First-principles data

compound  space group  system  method  remark  result  experimental value
HfZr3C2N2  Cmmm  -  DFT (PBEsol)  -  DOS within ~0.4 eV of EF 0.255 states/eV per atom  -
TaMoS2Se2  P-6m2  point defect Se_S (q = 0), vs. pure elements, 24 atoms/cell  PBE+D3(BJ)  -  formation energy 0.60 eV  -
Hf2ZrS6  C2/m  -  HSE06@PBE  -  theoretical band-gap energy 1.67 eV  -
Ga4AlP5  I-4m2  -  PET-MAD-S 1.6 (machine-learned potential)  -  average volume per atom 20.3 Å^3/atom  -
Fe3Ni2  R-3m  -  vdW-DF2  doubtful: it includes the strain energy of another functional's geometry  formation enthalpy 0.11 eV atom⁻¹  -
Ti2Mo2CN  Imm2  -  SevenNet-0 (machine-learned potential)  without LO-TO splitting  highest-frequency Γ mode without LO–TO splitting 570 cm-1  -
TiNb2Al9  C2/m  -  DFT (r2SCAN)  -  average volume per atom 15.7 Å^3/atom  -
PbSnSTe  R3m  -  r2SCAN+rVV10  doubtful: the gap is so narrow that the bands may be inverted  me* 0.15 m₀  -
CsRb  Pm-3m  (110) surface, 20.3 Å film  DFT (PBE)  -  vacuum work function 2.16 eV  -
Al5P3Sb2  R3m  -  DFT (PBE)  -  theoretical band-gap energy 0.44 eV  -
wurtzite BP  P63mc  (10-10) surface, 5.5 Å film  DFT (PBE)  doubtful: it includes the strain energy of another functional's geometry  surface energy γ 1.44 J m⁻²  -
HfSn3O8  C222  point defect Hf_i (q = 0), vs. pure elements, 36 atoms/cell  DFT (PBEsol)  -  formation energy 0.35 eV  -
AlB2-type ZrB2  -  point defect N_i (q = 0), 24-atom supercell  DFT-LDA  -  DOS within ~0.4 eV of EF 0.174 states/eV per atom  -
Fe3Co  Cmmm  (010) surface, 8.1 Å film  DFT (PBEsol)  -  theoretical band-gap energy 0.00 eV  -
W5S6Se4  Cm  -  PBE+D3(BJ)  -  formation enthalpy -0.78 eV atom⁻¹  -
GaS  R-3m  -  DFT (PBE)  -  theoretical band-gap energy 1.50 eV  GaS (3-layer polytype, R-3m): band gap = 2.55 eV (film, room-temperature photoluminescence)
ZnSiO3  R32  neutral Si vacancy, 40-atom cell  DFT (PBEsol)  -  mean outward relaxation of the nearest neighbours around the defect 0.219 Å; max. displacement of host atoms 0.304 Å  -
NbTaS2Se2  -  freestanding sheet  DFT (PBE)  -  vacuum work function 5.69 eV  -
TiCu(11-20) surface  P-6m2  4.1-Å-thick slab  DFT (PBE)  -  average nearest-neighbor distance 2.599 Å; separation of the film's two opposite outermost atomic planes 2.620 Å; shortest interatomic distance d_min 2.519 Å  -
BiInSe3  R3m  freestanding sheet, number of layers: 1  RPBE+D3(BJ)  doubtful  VBM depth below vacuum 5.63 eV  -
InGa4AlP6  P3m1  -  PBE0@PBE  -  theoretical largest energy gap near the Fermi level 2.373 eV; theoretical E_LUMO − E_HOMO 2.373 eV  -
TaAs  -  (100)-oriented slab, approximately 9 Å thick, with P on the outermost As sites  DFT (PBE)  -  vacuum work function 4.68 eV  -
zinc-blende CdTe  F-43m  (110) surface, 7.0 Å film  DFT (PBE)  -  electron affinity χ 3.81 eV  CdTe (zinc blende, F-43m): electron affinity = 4.28 eV (300 K)
HgZn2SeTe2(11-20) surface  P3m1  4.3-Å-thick slab  DFT (PBE)  -  VBM depth below vacuum 5.32 eV  -
NbMoN2  Pmm2  point defect v_N (q = 0) (next to 2 Mo and 4 Nb), 32-atom supercell  DFT (r2SCAN)  -  mean outward relaxation of the nearest neighbours around the defect 0.002 Å; max. displacement of host atoms 0.029 Å  -
Sn3GeSSe7  Pm  -  DFT-LDA  -  theoretical band-gap energy 0.00 eV  -
Zn2SSe  P-4m2  point defect Zn_S (q = 0), 32-atom supercell  DFT (PBE)  -  largest atomic spin magnetic moment 0.233 μB  -
GaAlNP(11-20) surface  P3m1  5.3-Å-thick slab  rSCAN  -  theoretical band-gap energy 1.28 eV  -
alpha-WSi2  -  point defect v_Si (q = 0), (001)-oriented, in-plane biaxial strain of -3.6%, supercell size 27 atoms  RPBE  -  DOS within ~0.4 eV of EF 0.301 states/eV per atom  -
SnGeSe2  Pmc21  freestanding sheet, number of layers: 1  rev-vdW-DF2  -  me* 0.24 m₀  -
MgCdZn2O4  P3m1  (11-20) surface, 8.4 Å film  DFT (PBE)  -  surface energy γ 0.83 J m⁻²  -
KNaTe  Pnma  point defect K_i (q = 0), vs. pure elements, 24 atoms/cell  LAK  doubtful: it includes the strain energy of another functional's geometry  formation energy 2.44 eV  -